First-principles data

With HSE06, we obtain for trigonal BaSn2Te3 (No. 164) (ordered P3m1 structure with 17% unlike-atom pairs) a ρ_calc of 5.844 g/cm³, a mean nearest-neighbour (NN) spacing of 3.280 angstrom, an a-axis length of 4.652 angstrom and a unit-cell parameter c of 22.97 angstrom. Calculations on Cd5HgSTe5 (Pmm2) with PBEsol yield a harmonic mean of the directional hole effective masses of 0.092 m0 and a median energy of optical transitions of 3.821 eV. With HISS+SOC, we obtain for tetragonal In2GaAlAs4 (No. 121) a theoretical band gap Eg of 1.3 eV. With r2SCAN, we obtain for orthorhombic yttrium disilicide (YSi2) (No. 63) a cell volume per atom of 20 Å^3/atom. In experiments on YSi2 (P6/mmm), the volume is 17.71 Å³/atom (diffraction). With rSCAN, we obtain for ZrCoGa5 (P4/mmm) a cell volume per atom of 16 Å^3/atom. With PET-OMat-S (machine-learned potential), we obtain for VW7 (P4/mmm) a bulk modulus of 282 GPa. With PBEsol, we obtain for orthorhombic CePt (No. 63) an electronic DOS in a window of about ±0.2 eV centered on the Fermi energy of 3.065 states/eV per atom, an avg. Fermi velocity vF of 1.268 10⁵ m/s, a spin polarization P close to the Fermi level of 46.55 % and a highest spin moment of any atom of 0.343 μ_B. Calculations on NaAlSe2 (I-42d) (-0.8% uniaxial strain along [110]) with HSE06 yield a ⟨ε⊥⟩ of 0.386 %. Calculations on ZnCN2 (P63/mmc) with TASK (remark: doubtful) yield a harmonic mean of the directional hole effective masses of 1.037 m0. Calculations on MgIr2Pb2 (Pmmn) with PBEsol yield an electronic DOS in a window of about ±0.2 eV centered on the Fermi energy of 0.449 states/eV per atom, a shear modulus (VRH average) of 41.95 GPa, a VRH Young's modulus of 112.5 GPa, a Voigt-Reuss-Hill Poisson ratio ν_VRH of 0.341, a polycrystalline longitudinal elastic wave velocity vl of 3.580 km s⁻¹ and a transverse elastic wave velocity in the polycrystal of 1.757 km s⁻¹. Calculations on orthorhombic C2H6IN (No. 61) with PET-OMAD-S+D3(BJ) (machine-learned potential) (remark: doubtful: it relaxed to a cell whose proportions differ from the given one's by over 8%) yield a cell volume per atom of 11 Å^3/atom. Calculations on Sc2GeTe (P3m1) (P3m1 order with 38% unlike pairs) with MACE-MPA-0 (machine-learned potential) yield a cell volume per atom of 24 Å^3/atom. Calculations on cubic LiNbFeSn (No. 216) (under biaxial strain of -0.5% in the (001) plane) with PBEsol yield a strain energy of 0.689 meV atom⁻¹ and a mean in-plane stress σ∥ (positive = tensile) of -1.401 GPa. With r2SCAN, we obtain for trigonal WTeO6 (No. 147) an energy at which optical absorption first reaches 10 per micrometre of 2.914 eV, a reflectance at 589 nm of 21.16 %, an index of refraction at 589 nm of 2.704, an optical extinction coefficient at a wavelength of 589 nm of 0.001, an index of refraction at 193 nm of 1.263 and an optical extinction coefficient at a wavelength of 193 nm of 0.973. With HSE03, we obtain for cubic PuCd3 (No. 221) (remark: not the ground state; doubtful: the cells may be in different spin or electronic states, so their differences needn't come from the stated change) an electronic DOS in a window of about ±0.4 eV centered on the Fermi energy of 1.203 states/eV per atom and a highest spin moment of any atom of 5.543 μ_B. Calculations on trigonal magnesium hexafluorogermanate (MgGeF6) (No. 163) with HSE06 yield a theoretical minimum vertical band gap of 8.525 eV and a median energy of optical transitions of 17.94 eV. Calculations on Sr2NiO4 (Fd-3m) with PBEsol+SOC yield a highest spin moment of any atom of 1.936 μ_B and a maximum magnitude of the site-projected orbital moment of 0.112 μ_B. Calculations on orthorhombic LaLu2O4 (No. 63) with r2SCAN yield a bulk modulus of 157 GPa. Calculations on Ta3PdNi2 (P4/mmm) with rVV10 (remark: doubtful) yield an electronic DOS in a window of about ±0.2 eV centered on the Fermi energy of 0.961 states/eV per atom. Calculations on cubic SrPtAl (No. 198) (lattice parameters set to SrPtGa values) with vdW-DF-cx yield an electronic DOS in a window of about ±0.4 eV centered on the Fermi energy of 0.505 states/eV per atom. With GW (G0W0@PBEsol), we obtain for monoclinic In4SiS4 (No. 9) a theoretical band gap Eg of 0.9 eV. With BLYP, we obtain for trigonal lithium hexafluorostannate (Li2SnF6) (No. 162) a theoretical minimum vertical band gap of 4.204 eV. Calculations on Hf4SnS8Te2 (P3m1) with HSE06 yield an electronic DOS in a window of about ±0.4 eV centered on the Fermi energy of 0.227 states/eV per atom. With SevenNet-l3i5 (machine-learned potential), we obtain for cubic ScAgLi2 (No. 225) a lowest zone-centre optic mode frequency (negative when imaginary) of 76.00 1/cm.